Computed values

At the GGA-PBEsol level, CaIr2SiP [I4mm] shows a volume of 15.9 Å³ per atom.
At the Tersoff (force field) level, tetragonal GeSi₅ [I4̄m2, tetragonal] (-2.4% strain applied along the [001] axis) shows a volume of 20.3 Å³ per atom.
At the HSE level, monoclinic TiLa₂MgO₆ [C2/m, monoclinic] shows a volume of 12.1 Å³ per atom. When TiLa2MgO6 (P21/c) is measured, the volume is 12.10 Å³/atom (diffraction).
According to PET-MAD-S 1.6 (machine-learned potential), tetragonal BiMgBaF [P4/nmm, tetragonal] (ε_biax = +2% in the (001) plane) has a volume of 27.4 Å³ per atom.